Calculated properties

LAK gives double perovskite Cs2NaFeCl6 a lattice constant a of 10.327 Å. Experimentally, it has a = 10.333 Å (X-ray powder diffraction).

DFT (PBE) gives kyawthuite (BiSbO4) a formation energy of -1.32 eV/atom.

revPBE gives beta-MgMoO4 a formation energy of -2.21 eV/atom. In the lab, MgMoO4 (C2/m) shows a formation enthalpy of -341.2 kcal/mol (298 K, EMF).

revPBE+D3 predicts that Pd in Fm-3m has an isotropic shear modulus of 56.4 GPa, an isotropic Young's modulus of 155 GPa, an isotropic Poisson's ratio of 0.373, an elastic constant C11 of 246 GPa, an elastic constant C12 of 182 GPa and an elastic constant C13 of 182 GPa. In experiments on Pd (Fm-3m), the shear modulus is 44.1 GPa (polycrystal, 293 K), the Young's modulus is 117 GPa (99.5% purity), the Poisson's ratio is 0.394 (fcc), the C11 is 224 GPa (single crystal, 298 K) and the C12 is 176 GPa (fcc, 298 K).

B3LYP gives Gd2CuO4 in I4/mmm, tetragonal a volume of 13.2 Å³/atom. Experimentally, Gd2CuO4 (I4/mmm) has a volume of 12.75 Å³/atom (diffraction).

r2SCANh gives jadarite (NaLiHSiB3O8) a formation energy of -2.54 eV/atom.

r2SCAN+D4 gives Si a TO phonon at Γ of 523 cm⁻¹ and a LO phonon at Γ of 523 cm⁻¹. In experiments on it, the zone-centre TO phonon is 15.68 THz (diamond) and the zone-centre LO phonon is 15.69 THz (diamond).

vdW-DF3-opt2 predicts that CsHoZnTe3 in Cmcm, orthorhombic has a volume of 34.9 Å³/atom. Experiment gives it a volume of 35.31 Å³/atom (153 K, diffraction).

r2SCAN+D3 gives RbBiGeS4 in P21/c a volume of 27.0 Å³/atom. When RbBiGeS4 (P21/c) is measured, the volume is 27.41 Å³/atom (153 K, diffraction).

r2SCAN+D3 gives cubic V3Si a bulk modulus of 214 GPa. In the lab, V3Si (Pm-3n) shows a bulk modulus of 176 GPa (300 K).

vdW-DF3-opt2 gives alpha-MnAs in P63/mmc, hexagonal a lattice constant a of 3.621 Å and a lattice constant c of 5.362 Å. When it is measured, a = 3.717, c = 5.705 Å (hexagonal NiAs-type (alpha), single crystal, 298 K, single-crystal X-ray diffraction).

DFT-LDA gives RuGa2 in Fddd a volume of 13.5 Å³/atom.

DFT (PBEsol) predicts that Mo2N in I41/amd has a bulk modulus of 322 GPa. In experiments on Mo2N (phase not stated), the bulk modulus is 301 GPa.

BEEF-vdW gives K2SiO3 in P21/c, monoclinic a formation energy of -2.36 eV/atom. Experiment gives K2SiO3 (phase not stated) a formation enthalpy of -1548.1 kJ/mol (single crystal, 298.15 K, HF solution calorimetry).

r2SCAN+D3 predicts that rock-salt HfC has a lattice constant a of 4.627 Å. Measurements on it find a = 4.64 Å.

PBE0 gives Cs2HgSe2 in Pbam, orthorhombic a lattice constant a of 8.384 Å, a lattice constant b of 10.568 Å and a lattice constant c of 4.819 Å. Experiment gives Cs2HgSe2 (Pbam) a = 8.185, b = 10.33, c = 4.711 Å (single crystal, 100 K, single-crystal X-ray diffraction, on the paper's own axes).

G0W0 and the Wannier-Mott model, for the lowest exciton, which may be dark or indirect gives zinc-blende BP in F-43m, cubic (on the r2SCAN structure) (remark: estimated for the indirect exciton, with the direct one at 4.49 eV, and with the binding by the Wannier–Mott model) a computed optical gap of 2.12 eV. As measured, BP (F-43m) has a band gap of 2.0 eV (zinc blende).

HSE06 hybrid DFT predicts that vacancy-ordered double perovskite Cs2TeI6 has a computed band gap of 2.08 eV. Measurements on it find an optical gap of 1.52 eV (optical).

r2SCAN meta-GGA predicts that CrSi in P213 has a formation energy of -0.17 eV/atom. As measured, CrSi (P213) has a formation enthalpy of -12.7 kcal/mol (298 K).

DFT (PBEsol) predicts that Eu3Sb4S9 in Pnma, orthorhombic has a magnetic moment of 1.29 μB/atom.

HSE06 with spin-orbit coupling predicts that Cs2Sb in Pnma, orthorhombic (on the r2SCAN+rVV10 structure) has a computed least direct gap of 0.86 eV.

G₀W₀@r2SCAN, plus r2SCAN's shift by spin-orbit coupling gives cubic vacancy-ordered double perovskite Rb2TeI6 (on the r2SCAN+rVV10 structure) a computed band gap of 1.92 eV. When Rb2TeI6 (P4/mnc) is measured, the optical gap is 1.43 eV (optical).

PET-OMATPES (a learned potential that was trained on r2SCAN), at its own relaxed structure and not DFT's predicts that Ru2TiGe in Fm-3m, cubic has a volume of 13.8 Å³/atom.

vdW-DF-cx predicts that SbSeI in Pnma, orthorhombic has a lattice constant a of 8.621 Å, a lattice constant b of 4.108 Å and a lattice constant c of 10.426 Å. As measured, it has a = 8.708, b = 4.131, c = 10.422 Å (on the paper's own axes).